Calculated properties

intermetallic Fe$_{2}$Co$_{3}$Pt$_{7}$Ni$_{2}$ (P4mm)
functional: EAM (force field)
remark: without LO-TO splitting
ω$_{max}$(Γ): 244 cm-1

Ca2YCP (P4/mmm)
functional: DFT-PBEsol
theoretical VBM–CBM gap: 0.00 eV

Ni3Sn2Bi2 (Cm)
functional: DFT (LDA)
softest optical mode frequency at q = 0 (negative if unstable): 78.62 cm-1

rock-salt HfN, with the lattice vectors of ScN
functional: DFT-PBE
theoretical VBM–CBM gap: 0.00 eV
measured: unstrained HfN (Fm-3m): band gap 0 eV (a metal, no gap)

KC (I41/acd)
functional: DFT (LDA)
bulk elastic modulus: 26 GPa

In4GaAlN6 (P3m1)
functional: PET-OMat-S (machine-learned potential)
softest optical mode frequency at q = 0 (negative if unstable): 52.54 cm-1

tungsten titanium oxide (WTiO$_{4}$) (Cmmm)
functional: DFT-PBE
unit-cell parameter a: 6.685 Å
unit-cell edge length b: 6.925 Å
unit-cell parameter c: 2.875 Å
crystallographic density D$_{x}$: 7.378 g/cm³
average nearest-neighbor distance: 1.992 Å
shortest W–neighbor distance in the first coordination shell: 1.973 Å

hafnium tantalum silicide (HfTaSi$_{2}$) (Pmmm)
functional: DFT-PBEsol
crystallographic density D$_{x}$: 10.68 g/cm³
average nearest-neighbor distance: 2.641 Å
unit-cell parameter a: 3.689 Å
unit-cell edge length b: 3.779 Å
unit-cell parameter c: 4.634 Å
average distance from the Hf site to its 12 nearest neighbors: 2.864 Å